Q: What does DFT-PBEsol give for Al6TeO12 (space group R-3)?
A: The density is 4.603 g/cm³, the mean distance to the nearest neighbour is 1.877 Å, the lattice constant a is 8.641 Å, the lattice constant c is 8.058 Å and the mean distance from the Al site to its 7 nearest neighbours is 2.060 Å.

Q: What does DFT-PBEsol give for rhombohedral Al3 B1 P4 (space group R3m)?
A: The density is 2.458 g/cm³, the mean distance to the nearest neighbour is 2.214 Å, the lattice constant a is 3.699 Å, the lattice constant c is 36.89 Å and the mean distance from the P site to its first shell of neighbours is 2.274 Å.

Task: estimate the DFT-PBEsol result for tetragonal Rh3 Si1 (space group P4/mmm).
Answer: density 10.65 g/cm³, mean distance to the nearest neighbour 2.522 Å, lattice constant a 2.784 Å, lattice constant c 6.774 Å and mean distance from the Rh site to its first shell of neighbours 2.710 Å

Task: estimate the DFT-r2SCAN result for orthorhombic Cd1 Cu2 Pb1 S2 Se2 (space group Fmm2).
Answer: density 5.861 g/cm³, mean distance to the nearest neighbour 2.403 Å, lattice constant a 8.129 Å, lattice constant b 8.174 Å, lattice constant c 11.41 Å and mean distance from the Pb site to its 4 nearest neighbours 2.659 Å

Task: estimate the DFT-r2SCAN result for KNa2P (space group Fm-3m).
Answer: density 2.094 g/cm³, mean distance to the nearest neighbour 3.103 Å, lattice constant a 7.166 Å and mean distance from the P site to its 8 nearest neighbours 3.103 Å

Task: estimate the DFT-r2SCAN result for monoclinic O8 Si1 Sn3 (space group C2/m).
Answer: density 6.482 g/cm³, mean distance to the nearest neighbour 1.899 Å, lattice constant a 9.118 Å, lattice constant b 6.165 Å, lattice constant c 4.668 Å and β of the conventional cell 90.08 °

Task: estimate the DFT-r2SCAN result for tetragonal Ba2 Cu1 N2 (space group I4/mmm).
Answer: density 5.696 g/cm³, mean distance to the nearest neighbour 2.175 Å, lattice constant a 4.054 Å, lattice constant c 12.99 Å and mean distance from the Ba site to its 5 nearest neighbours 2.848 Å

Q: What does DFT-PBEsol give for orthorhombic Ba2 Co3 Mn1 Sb4 (space group C222)?
A: The density is 7.343 g/cm³, the mean distance to the nearest neighbour is 2.702 Å, the lattice constant a is 6.281 Å, the lattice constant b is 11.38 Å, the lattice constant c is 6.287 Å and the mean distance from Co to its 4 nearest neighbours is 2.509 Å.

Q: What does DFT-HSE06 give for calcium dicarbide-II?
A: The density is 2.190 g/cm³, the mean distance to the nearest neighbour is 1.687 Å, the lattice constant a is 6.633 Å, the lattice constant b is 4.170 Å, the lattice constant c is 7.329 Å and the β of the conventional cell is 106.4 °.
In experiments on CaC2 (C2/c), the density is 2.17 g/cm³ (II, X-ray density) and a = 6.6, b = 4.19, c = 7.31 Å (83 K, on the paper's own axes).

Task: estimate the DFT-r2SCAN result for trigonal Ca2 Te3 Zn1 (space group P3̄m1).
Answer: density 4.965 g/cm³, mean distance to the nearest neighbour 3.047 Å, lattice constant a 4.350 Å, lattice constant c 10.78 Å and mean distance from the Zn site to its 6 nearest neighbours 2.950 Å

Q: What does DFT-r2SCAN give for cubic Fe1 Ru3 Si4 (space group Im3̄m)?
A: The density is 8.188 g/cm³, the mean distance to the nearest neighbour is 2.495 Å, the lattice constant a is 5.761 Å, the mean distance from Fe to its 8 nearest neighbours is 2.495 Å and the mean distance from Ru to its 8 nearest neighbours is 2.495 Å.

Task: estimate the r²SCAN+D3(BJ) result for monoclinic Br5 I3 V4 (space group Cm) (remark: not the ground state).
Answer: density 4.793 g/cm³, mean distance to the nearest neighbour 2.691 Å, lattice constant a 13.49 Å, lattice constant b 7.826 Å, lattice constant c 6.466 Å and β of the conventional cell 92.41 °